Computed values

Cd2Re2O7 (Fd-3m) | revTPSS | volume: 12 Å³/atom; vs observed: volume 12.13 Å³/atom (diffraction)
B20 OsSi | vdW-DF2 | volume: 15 Å³/atom; vs observed: volume 13.22 Å³/atom (diffraction)
antifluorite Be2C | MS2 | volume: 7 Å³/atom; vs observed: volume 6.77 Å³/atom (diffraction)
GaBr3 (P21/c) | MS2 | volume: 37 Å³/atom; vs observed: volume 32.76 Å³/atom (diffraction)